Computed values

compound, symmetry, system, theory, remark, result, experimental value
CaCdSi2P4, "C2, no. 5", -, r²SCAN+rVV10, -, energy of formation -0.5 eV per atom, -
Sn7Ge16MoO48, "P1, no. 1", -, DFT-r2SCAN, the magnetic order is undecided, largest atomic moment 0.99 μB; magnetisation 0.02 T; lead of parallel spins over the best other order 0.0 meV per magnetic atom, -
Ni4CuZn3, I4/mmm, -, DFT-r2SCAN, -, calculated band gap 0.0 eV, -
AgSi15C16, "Cm, no. 8", -, DFT-r2SCAN, -, bulk modulus 217 GPa, -
Cu7Ag, "Fm-3m, no. 225", interstitial B atom, DFT-r2SCAN, -, volume that one added B atom takes up 9.4 Å³; change of the cell's net moment with one B atom added 0.00 μB, -
cubic strontium zirconate, -, "(100) surface plane, atoms: as cut", r²SCAN+rVV10, from the mean of two faces 2.2 eV apart, semilocal ionisation energy 4.43 eV; semilocal electron affinity 0.52 eV, -
SrNi3B, "Imma, no. 74", (011) surface plane, DFT-r2SCAN, -, adsorption energy of whole H2S in r2SCAN -1.16 eV, -
Co2NbTe2, "Pnma, no. 62", -, r²SCAN+rVV10, -, volume 20 Å³ per atom, -
γ-lithium thiophosphate, -, (110) surface plane, DFT-r2SCAN, -, ionization potential 6.0 eV, -
MgV3O7, "Pnma, no. 62", -, r²SCAN+U, the magnetic order is undecided, net moment 0.0 μB per atom, -
alpha-divanadium carbide, -, -, DFT-r2SCAN, -, volume 11 Å³ per atom, volume 10.99 Å³/atom (diffraction)
SrRh6Si4, "P-6m2, no. 187", -, DFT-r2SCAN, -, energy of formation -0.9 eV per atom, -